Q: What does BLYP give for TaNbO5 [#12] ([010] axis strained uniaxially by -1%)?
A: The calculated smallest valence-to-conduction band gap at the same k-point is 1.989 eV.

Task: estimate the DFT (PBEsol) result for SnMgGe2N4 [#8].
Answer: calculated smallest valence-to-conduction band gap at the same k-point 1.451 eV

Q: What does hybrid DFT (HSE06) give for 1T-HfS2 [P-3m1] (+3.38% shear strain between [1-100] and [11-20])?
A: The calculated smallest valence-to-conduction band gap at the same k-point is 2.610 eV.

Task: estimate the rev-vdW-DF2 result for a freestanding sheet of NaSbSeTe (+2.4% uniaxial strain along the shortest lattice vector, other dimensions fixed).
Answer: calculated smallest valence-to-conduction band gap at the same k-point 0.527 eV

Experimentally, LiTaO3 (R3c) has a smallest direct gap of 4.9 eV (298 K).
Task: estimate the DFT (r2SCAN) result for paraelectric LiTaO3.
Answer: calculated smallest valence-to-conduction band gap at the same k-point 3.397 eV

Task: estimate the vdW-DF2 result for PbTiCl6 [#146].
Answer: calculated smallest valence-to-conduction band gap at the same k-point 1.877 eV

Q: What does mBJ give for M'-LuTaO4 [P2/c]?
A: The calculated smallest valence-to-conduction band gap at the same k-point is 5.575 eV.

Task: estimate the WC result for Hf2ZrSnO8 [#65].
Answer: calculated smallest valence-to-conduction band gap at the same k-point 2.572 eV

Q: What does LAK give for a freestanding sheet of Sb2Te3?
A: The calculated smallest valence-to-conduction band gap at the same k-point is 0.965 eV.

Q: What does HSE06@PBE give for BaSnF6 [#148]?
A: The calculated smallest valence-to-conduction band gap at the same k-point is 7.875 eV.

Task: estimate the PBE+D3 result for Cs2CaZnBr6 [#225].
Answer: calculated smallest valence-to-conduction band gap at the same k-point 2.382 eV

Task: estimate the hybrid DFT (HSE06) result for HfSiC2 [#156].
Answer: calculated smallest valence-to-conduction band gap at the same k-point 1.616 eV

Q: What does hybrid DFT (HSE06) give for ordered Cd0.5Zn0.5O [#156] (+2.25% equibiaxial strain in (0001), other strain components zero)?
A: The calculated smallest valence-to-conduction band gap at the same k-point is 1.447 eV.

Q: What does HSE06@PBE give for a freestanding sheet of ordered In0.75Ga0.25Se?
A: The calculated smallest valence-to-conduction band gap at the same k-point is 2.179 eV.

Task: estimate the HSE06@PBE result for GaAl3B2P6 [Cm].
Answer: calculated smallest valence-to-conduction band gap at the same k-point 1.449 eV

Task: estimate the PBE+U result for Pb3HfTi2O9 [#123].
Answer: calculated smallest valence-to-conduction band gap at the same k-point 2.213 eV

Task: estimate the HSE06@PBE result for ordered Sn0.5Ge0.5O2 [#65] ([010] axis strained uniaxially by -0.75%).
Answer: calculated smallest valence-to-conduction band gap at the same k-point 2.382 eV

Q: What does GW (G0W0 from PBE) give for Cd3SeTe2 [P3m1]?
A: The calculated smallest valence-to-conduction band gap at the same k-point is 0.793 eV.

Experimentally, AlN (P63mc) has a band gap of 6.2 eV (wurtzite, 300 K, direct).
Task: estimate the GW (G0W0 from LDA) result for wurtzite AlN.
Answer: calculated smallest valence-to-conduction band gap at the same k-point 5.689 eV

Q: What does GFN1-xTB (tight binding) give for ordered Ge0.625Si0.375 [#156] (remark: doubtful: the gap is so narrow that the bands may be crossed or inverted)?
A: The calculated smallest valence-to-conduction band gap at the same k-point is 0.063 eV.

In the lab, InP (F-43m) shows a band gap of 1.35 eV (cubic (-43m)).
Task: estimate the hybrid DFT (HSE06) result for zinc-blende InP [#216].
Answer: calculated smallest valence-to-conduction band gap at the same k-point 1.048 eV

Q: What does PBE0@PBE give for InTeI [#14]?
A: The calculated smallest valence-to-conduction band gap at the same k-point is 2.288 eV.

Experiment gives unstrained NaSbO3 (ilmenite, R-3) a band gap of 3.6 eV.
Q: What does DFT (PBE) give for ilmenite NaSbO3 ((0001)-plane biaxial strain: +2.4%)?
A: The calculated smallest valence-to-conduction band gap at the same k-point is 2.410 eV.

As measured, MgF2 (P42/mnm) has a band gap of 12.4 eV (reflectance).
Task: estimate the HSE03 result for rutile MgF2.
Answer: calculated smallest valence-to-conduction band gap at the same k-point 9.020 eV